Computed values

According to SCAN, ordered Ge0.5Si0.5C (R3m) (+2.4% biaxial strain in the (0001) plane) has a volume of 12.1 Å³ per atom.
According to PET-OMAD-S (machine-learned potential), PdS (P4_2/mmc) has a volume of 18.3 Å³ per atom. Measurements on PdS (P42/m) find a volume of 17.07 Å³/atom (diffraction).
According to DFT (LDA), Ru3OsSi4 (Im-3m) has a volume of 12.2 Å³ per atom.
At the optB86b-vdW level, Os (P63/mmc) shows a computed band gap of 0.00 eV. When it is measured, the band gap is 0 eV (a metal, no gap).
According to DFT-PBEsol, O3-NaCoO2 (at 5 GPa) (remark: without LO-TO splitting) has a top optical phonon of 594 cm⁻¹. Measurements on NaCoO2 (R-3m) at ambient pressure find a highest zone-centre phonon of 586 cm⁻¹ (powder, Raman scattering).
According to DFT-PBEsol, hexagonal close-packed Mg has a density of 1.794 g/cm³, a mean distance to the nearest neighbour of 3.162 Å, a lattice constant a of 3.175 Å, a lattice constant c of 5.152 Å and a mean distance from the Mg site to its 12 nearest neighbours of 3.169 Å. When it is measured, the density is 1.74 g/cm³ (cast) and a = 3.209, c = 5.211 Å (hcp).
According to DFT-PBE, B1 HfC (at 8 GPa) (remark: without LO-TO splitting) has a top optical phonon of 456 cm⁻¹.
According to DFT-PBE, ordered Na0.75Li0.25H (Pm-3m) has a hole mass (harmonic mean over directions) of 1.030 m_e, a shear modulus (Hill average) of 21.86 GPa, a Young's modulus (Hill average) of 50.84 GPa, a highest zone-centre vibration of the computed cell of 904.1 cm⁻¹, a Poisson's ratio (Hill average) of 0.163 and a longitudinal speed of sound in a polycrystal of 6.483 km/s.
At the PET-OMAD-S (machine-learned potential) level, B2 GaRu shows a shear modulus (Hill average) of 89.58 GPa, a Young's modulus (Hill average) of 234.8 GPa, an elastic constant C11 of 296.9 GPa, an elastic constant C12 of 161.2 GPa, an elastic constant C44 of 107.9 GPa and a Poisson's ratio (Hill average) of 0.310.
At the AM05 level, CuAu-ordered In0.5Ga0.5P (+2% biaxial strain in the (001) plane) shows a mean electron mass of 0.08 electron masses. As measured, In0.5Ga0.5P (alloy, F-43m) has an electron mass of 0.092 m_e (film, optically detected cyclotron resonance).
According to PET-OMat-S (machine-learned potential), InAl2NAs2 (I-4m2) has a volume of 19.7 Å³ per atom.
At the HSE06@PBE level, ordered Mg0.5Zn0.5O (P-6m2) (+2% biaxial strain in the (0001) plane, other dimensions held) shows a computed band gap of 2.80 eV. In experiments on Mg0.5Zn0.5O (alloy), the band gap is 4.5 eV (film, metastable solid solution).
According to RPBE+D3, GaAs has a volume of 23.6 Å³ per atom. Experimentally, it has a volume of 22.59 Å³/atom (diffraction).
According to PBE0@PBE, stishovite (SiO2) (P42/mnm) (at 5 GPa) has a computed band gap of 8.54 eV. As measured, SiO2 (P42/mnm) at ambient pressure has an optical gap of 8.75 eV (single crystal, 290 K, optical absorption threshold).
According to DFT-PBE, Pd2AuSbSn (P3m1) has a density of states within about 0.2 eV of the Fermi level of 0.396 states/eV per atom.
At the PET-MAD-S 1.6 (machine-learned potential) level, AlN (+0.5% biaxial strain in the (0001) plane) shows a volume of 10.5 Å³ per atom. In the lab, unstrained AlN (P63mc) shows a volume of 10.43 Å³/atom (diffraction).